Benchmark for UAs2 (P4/nmm)

### Formation energy
| source | value | notes |
|---|---|---|
| PET-OMATPES (a learned potential that was trained on r2SCAN), at its own relaxed structure and not DFT's | -0.875 eV/atom | calculated |
| HSE06+D3 | -0.989 eV/atom | calculated |
| vdW-DF-cx | -0.657 eV/atom | calculated |
| r²SCAN | -0.888 eV/atom | calculated |
| GGA-PBEsol | -0.62 eV/atom | calculated |
| r2SCAN0 | -1.34 eV/atom | calculated |
| vdW-DF2 | -0.777 eV/atom | calculated |
| PBE0 | -1.11 eV/atom | calculated |
| BEEF-vdW, with its ensemble's spread | -0.69 eV/atom | calculated |
| rev-vdW-DF2 | -0.666 eV/atom | calculated |
| HSE | -1.074 eV/atom | calculated |
| B3LYP | -1.063 eV/atom | calculated |
| GGA-PBE | -0.662 eV/atom | calculated |
| rVV10 | -0.707 eV/atom | calculated |
| lab | -251 kJ/mol, or -0.8671 eV/atom | formation enthalpy, 298 K |
| lab | -252 kJ/mol, or -0.8706 eV/atom | formation enthalpy, 298 K |

### Bulk modulus
| source | value | notes |
|---|---|---|
| GGA-PBEsol | 114.2 GPa | calculated |
| r2SCAN+rVV10 | 92 GPa | calculated |
| MACE-MPA-0 (machine-learned potential) | 98.19 GPa | calculated |
| r²SCAN | 86 GPa | calculated |
| lab | 101 GPa | - |

### Lattice constant c
| source | value | notes |
|---|---|---|
| BLYP | 8.376 Å | calculated |
| DFT-LDA | 7.846 Å | calculated |
| r2SCAN+D4 | 8.214 Å | calculated |
| GGA-PBE | 8.075 Å | calculated |
| revPBE | 8.132 Å | calculated |
| vdW-DF2 | 8.628 Å | calculated |
| RPBE | 8.156 Å | calculated |
| optB88-vdW | 8.125 Å | calculated |
| BEEF-vdW | 8.232 Å | calculated |
| r²SCAN | 8.254 Å | calculated |
| SCAN | 8.054 Å | calculated |
| r2SCAN+D3 | 8.183 Å | calculated |
| rev-vdW-DF2 | 8.038 Å | calculated |
| GGA-PBEsol | 7.911 Å | calculated |
| lab | 8.132 Å | Cu2Sb type |
| lab | 8.125 Å | tetragonal anti-Cu2Sb type, single crystal, single-crystal X-ray diffraction |
| lab | 8.116 Å | diffraction |
| lab | 8.134 Å | - |

### Lattice constant a
| source | value | notes |
|---|---|---|
| DFT-LDA | 3.887 Å | calculated |
| vdW-DF-cx | 3.926 Å | calculated |
| r²SCAN | 3.982 Å | calculated |
| optB86b-vdW | 3.946 Å | calculated |
| vdW-DF2 | 4.141 Å | calculated |
| r2SCAN+D4 | 3.973 Å | calculated |
| optB88-vdW | 3.979 Å | calculated |
| HSEsol | 3.947 Å | calculated |
| revPBE+D3 | 3.896 Å | calculated |
| GGA-PBEsol | 3.909 Å | calculated |
| r2SCAN+D3 | 3.965 Å | calculated |
| GGA-PBE | 3.965 Å | calculated |
| rev-vdW-DF2 | 3.952 Å | calculated |
| r2SCAN+rVV10 | 3.972 Å | calculated |
| lab | 3.95 Å | Fe2As type, x-ray diffraction |

### Band gap
| source | value | notes |
|---|---|---|
| DFT-LDA | 0.00 eV | calculated |
| GGA-PBE | 0.00 eV | calculated |
| r²SCAN | 0.00 eV | calculated |
| HSE | 0.00 eV | calculated |
| r2SCAN+rVV10 | 0.00 eV | calculated |
| TASK | 0.00 eV | calculated |
| GGA-PBEsol | 0.00 eV | calculated |
| PBEsol+SOC | 0.00 eV | calculated |
| HISS | 0.00 eV | calculated |
| rVV10 | 0.00 eV | calculated |
| BEEF-vdW | 0.00 eV | calculated |
| lab | 0 eV | a metal, no gap |

### Volume
| source | value | notes |
|---|---|---|
| MS2 | 20.51 Å³/atom | calculated |
| BLYP | 23.15 Å³/atom | calculated |
| LAK | 23.29 Å³/atom | calculated |
| DFT-LDA | 19.76 Å³/atom | calculated |
| PBE0 | 22.04 Å³/atom | calculated |
| RPBE | 21.69 Å³/atom | calculated |
| optB86b-vdW | 20.82 Å³/atom | calculated |
| rev-vdW-DF2 | 20.93 Å³/atom | calculated |
| HSE | 22.01 Å³/atom | calculated |
| r2SCAN+D4 | 21.61 Å³/atom | calculated |
| GGA-PBE | 21.19 Å³/atom | calculated |
| GGA-PBEsol | 20.17 Å³/atom | calculated |
| vdW-DF-cx | 20.43 Å³/atom | calculated |
| r²SCAN | 21.91 Å³/atom | calculated |
| lab | 21.15 Å³/atom | diffraction |